Computed values

- GaZr3N5 (C2/m): r²SCAN calculated Eg 1.1 eV
- AlPO4 (Pnma, no. 62): DD-RSH-CAM calculated Eg 10.5 eV; vs lab value: AlPO4 (phase not stated): optical gap 8.1 eV
- FeV3S4Cl4 (Cc, no. 9): HSE calculated Eg 1.7 eV
- SrSc2IrO6 (P2_1/c, no. 14): r²SCAN calculated Eg 0.4 eV
- Al2SiO5 (Cmcm): HSE calculated Eg 7.7 eV; vs lab value: Al2SiO5 (Pnma): band gap 9.1 eV (single crystal, XPS valence edge plus core-level electron energy loss onset)
- SnAs2Te4 (R-3m, no. 166): r2SCAN+rVV10 calculated Eg 0.2 eV
- NaCaYTe3 (P3m1): HSE calculated Eg 1.6 eV
- Ti2Ge3 (Pmmn), no spin: r²SCAN calculated Eg 0.0 eV
- Mg7B (C2/m, no. 12): r²SCAN calculated Eg 0.0 eV
- Ag2BeSnSe4 (I-4): HSE calculated Eg 1.4 eV
- Cu(OH)Br (Pbca, no. 61): r2SCAN+rVV10 calculated Eg 1.0 eV
- Ag2SnTe3 (C2/m, no. 12): HSE calculated Eg 0.0 eV; vs lab value: Ag2SnTe3 (phase not stated): band gap 0.08 eV (electrical)
- InGa3O6 (Cm): GW (G₀W₀@HSE06) calculated Eg 4.4 eV; vs lab value: (In0.25Ga0.75)2O3 (alloy): band gap 4.55 eV (PLD film)
- RuSbO4 (I4_1md, no. 109): HSE calculated Eg 1.4 eV
- MnAl3 (P4_2/mnm, no. 136): r²SCAN calculated Eg 0.0 eV; vs lab value: MnAl3 (phase not stated): band gap 0 eV (metallic, no gap)
- Nb2S5 (Cm): r2SCAN+rVV10 calculated Eg 0.0 eV